Computed values

Pd2InGa (No. 194) by r2SCAN => G-modulus 45.4 GPa, Young's modulus E 122 GPa, Poisson's ratio σ 0.34, density 9.62 g/cm³, K 125 GPa, universal anisotropy index A^U 0.68
NiFe3V2(PO4)6 (P1) by r²SCAN+U => G-modulus 39.8 GPa, Young's modulus E 110 GPa, Poisson's ratio σ 0.38, density 3.54 g/cm³, K 152 GPa, universal anisotropy index A^U 1.1
PdB2S4O16 (No. 2) by r²SCAN+rVV10 => G-modulus 17.2 GPa, Young's modulus E 43.0 GPa, Poisson's ratio σ 0.25, density 3.03 g/cm³, K 22.4 GPa, universal anisotropy index A^U 8.9
2H-NbS2 (No. 194) by r²SCAN+rVV10 => G-modulus 32.9 GPa, Young's modulus E 81.2 GPa, Poisson's ratio σ 0.23, density 4.45 g/cm³, K 36.5 GPa, universal anisotropy index A^U 4.6 [lab value: density = 4.41 g/cm³ (hexagonal); NbS2 (3-layer polytype, R3m): bulk modulus = 57 GPa (powder X-ray diffraction in a diamond anvil cell to 14 GPa)]
NdCoGa (No. 62) by r2SCAN => G-modulus 44.2 GPa, Young's modulus E 110 GPa, Poisson's ratio σ 0.24, density 7.77 g/cm³, K 70.7 GPa, universal anisotropy index A^U 0.19
ZrFe6Al6 (Immm) by r2SCAN => G-modulus 96.8 GPa, Young's modulus E 231 GPa, Poisson's ratio σ 0.19, density 5.48 g/cm³, K 126 GPa, universal anisotropy index A^U 0.64
Hf10Ga6N (P-31m) by r2SCAN => G-modulus 75.4 GPa, Young's modulus E 191 GPa, Poisson's ratio σ 0.27, density 11.9 g/cm³, K 137 GPa, universal anisotropy index A^U 0.24
LiPt3B (No. 189) by r2SCAN => G-modulus 53.0 GPa, Young's modulus E 146 GPa, Poisson's ratio σ 0.38, density 14.5 g/cm³, K 194 GPa, universal anisotropy index A^U 2.1
TaMn2B4 (No. 71) by r2SCAN => G-modulus 217 GPa, Young's modulus E 510 GPa, Poisson's ratio σ 0.18, density 8.99 g/cm³, K 261 GPa, universal anisotropy index A^U 0.08
La2TiPd3Ge4 (No. 115) by r2SCAN => G-modulus 39.9 GPa, Young's modulus E 107 GPa, Poisson's ratio σ 0.34, density 7.85 g/cm³, K 112 GPa, universal anisotropy index A^U 0.21
ZrCuAl2 (R-3m) by r2SCAN => G-modulus 92.0 GPa, Young's modulus E 223 GPa, Poisson's ratio σ 0.21, density 5.41 g/cm³, K 129 GPa, universal anisotropy index A^U 0.03
CaPd4InSn2 (R-3m) by r2SCAN => G-modulus 26.2 GPa, Young's modulus E 71.6 GPa, Poisson's ratio σ 0.36, density 9.11 g/cm³, K 78.1 GPa, universal anisotropy index A^U 1.2